DFT results

2H-WSe2 (P63/mmc) was studied in DFT-LDA, where its volume equals 19.5 Å³/atom. As measured, WSe2 (P63/mmc) has a volume of 20.26 Å³/atom (diffraction). Sn3MgO4 (Amm2) (+1.6% biaxial strain in the (001) plane) was studied in PET-MAD-S 1.6+D3(BJ) (machine-learned potential), where its volume equals 17.9 Å³/atom. LiTaO3 (P4/mbm) was studied in r2SCAN meta-GGA, where its volume equals 11.4 Å³/atom. As measured, LiTaO3 (R3c) has a volume of 10.56 Å³/atom (diffraction). Within PET-OMAD-S (machine-learned potential), Ti3Si5C8 (P-4) is found to have a bulk modulus of 190 GPa. Within DFT (PBEsol), a 2D form of Cr$_{2}$IBr$_{5}$ (+2% biaxial strain in its plane) (remark: doubtful) is found to have an electron affinity of 4.73 eV. Within DFT (PBE), LaPd$_{2}$As$_{2}$ (I4/mmm, No. 139) (+2% biaxial strain in the (001) plane, other dimensions held) is found to have a density of states within about 0.2 eV of the Fermi level of 0.323 states/eV per atom, an energy relative to the unstrained cell of 10.40 meV/atom and a mean in-plane stress, positive in tension of 3.845 GPa. Within DFT (PBE), buetschliite (K$_{2}$CaC$_{2}$O$_{6}$) (remark: without LO-TO splitting) is found to have a highest zone-center phonon frequency of 1385 cm-1. Experimentally, K2CaC2O6 (R-3m) has a highest zone-centre phonon of 1401 cm⁻¹ (Raman spectroscopy). Li4Ru3NiO8 (R-3m) was studied in DFT (PBEsol), where its density equals 5.982 g/cm³, its mean distance to the nearest neighbour equals 2.059 Å, its lattice constant a equals 5.822 Å, its lattice constant c equals 14.68 Å and its mean distance from the Ru site to its 6 nearest neighbours equals 2.050 Å. Within DFT-LDA, WMo$_{3}$Se$_{8}$ (P$\bar{6}$m2, No. 187) (+1.5% biaxial strain in the (0001) plane) is found to have a volume of 19.8 Å³/atom. K$_{2}$SiF$_{6}$ (Fm$\bar{3}$m, No. 225) (+1% biaxial strain in the (111) plane) was studied in DFT-LDA, where its energy relative to the unstrained cell equals 0.086 meV/atom and its mean in-plane stress, positive in tension equals 0.526 GPa. A 2D form of Ge$_{2}$PBr was studied in DFT (PBE), where its ionization energy equals 5.50 eV. MgCd$_{2}$Se$_{3}$ (P2$_{1}$, No. 4) (+1% uniaxial strain along [010], other dimensions held) was studied in r2SCAN meta-GGA, where its calculated band gap equals 1.71 eV. Fe$_{3}$Co (Cmmm, No. 65) (+1.6% uniaxial strain along [100]) was studied in MEAM (force field), where its volume equals 11.6 Å³/atom. Within HSE06@PBE, BeCdSi$_{2}$P$_{4}$ (I$\bar{4}$, No. 82) (at 12 GPa) is found to have a calculated band gap of 1.84 eV. Within HSE06@PBE, SrAl6ZrO12 (C2) (-1% biaxial strain in the (100) plane) is found to have a calculated smallest direct gap of 5.565 eV. Within DFT-LDA, RbGaCuAs$_{2}$ (P$\bar{4}$m2, No. 115) is found to have a volume of 25.2 Å³/atom. Ga$_{2}$AlAs$_{2}$Sb (I$\bar{4}$m2, No. 119) was studied in DFT (PBE), where its lowest optical phonon at the zone centre (negative if imaginary) equals 57.96 cm⁻¹. ZrS$_{2}$ (P4$_{2}$/nmc, No. 137) was studied in PET-OMat-S (machine-learned potential), where its volume equals 21.0 Å³/atom. HfZn$_{2}$Ga (P4/mmm, No. 123) was studied in DFT (PBEsol), where its elastic constant C13 equals 73.82 GPa, its elastic constant C33 equals 193.2 GPa, its elastic constant C44 equals 82.07 GPa, its Poisson's ratio (Hill average) equals 0.240, its longitudinal speed of sound in a polycrystal equals 4.672 km/s and its transverse speed of sound in a polycrystal equals 2.733 km/s. Within PET-OMAD-S (machine-learned potential), HfZr$_{2}$TiO$_{8}$ (C222, No. 21) (+1% biaxial strain in the (001) plane) is found to have an energy relative to the unstrained cell of 1.398 meV/atom and a mean in-plane stress, positive in tension of 1.700 GPa. Within DFT (PBE), Ca$_{2}$ZrTiO$_{6}$ (Amm2, No. 38) is found to have a calculated band gap of 2.78 eV. tetragonal BaTiO$_{3}$ (+3% biaxial strain in the (100) plane) was studied in DFT-LDA, where its hole mass (harmonic mean over directions) equals 1.138 m_e, its energy relative to the unstrained cell equals 18.15 meV/atom and its mean in-plane stress, positive in tension equals 7.126 GPa. Zr$_{3}$CN$_{2}$ (C2/m, No. 12) (C2/m order with 56% unlike pairs) was studied in PET-OMat-S (machine-learned potential), where its volume equals 12.4 Å³/atom. Within HSEsol, Cd$_{3}$In$_{2}$SnO$_{8}$ (Cm, No. 8) is found to have a calculated smallest direct gap of 1.637 eV. ZrTi2N2O (I4mm) (+1.5% biaxial strain in the (100) plane) was studied in DFT (PBEsol), where its volume equals 10.5 Å³/atom. TiSiO$_{4}$ (P2, No. 3) (at 5 GPa) was studied in optB88-vdW, where its calculated smallest direct gap equals 3.570 eV. pyrochlore Cd$_{2}$Os$_{2}$O$_{7}$ (-1% uniaxial strain along [111]) was studied in DFT (PBEsol), where its volume equals 12.0 Å³/atom. AlP (P6$_{3}$mc, No. 186) (on the lattice of AlAs) was studied in DFT (PBEsol), where its lowest optical phonon at the zone centre (negative if imaginary) equals 114.0 cm⁻¹. Within PBE+rVV10L, Ti2S3Se (P3m1) is found to have a formation energy of -1.16 eV/atom. CdGa$_{2}$GeN$_{4}$ (I$\bar{4}$, No. 82) was studied in SevenNet-l3i5 (machine-learned potential), where its elastic constant C44 equals 108.4 GPa. Within HSE06 hybrid DFT, cubic ZnS is found to have a calculated smallest direct gap of 2.928 eV. Experiment gives ZnS (F-43m) a band gap of 3.84 eV (β, zincblende). Within GW (G0W0 from PBE), In$_{2}$AlAs$_{2}$Sb (Imm2, No. 44) is found to have a calculated band gap of 0.75 eV.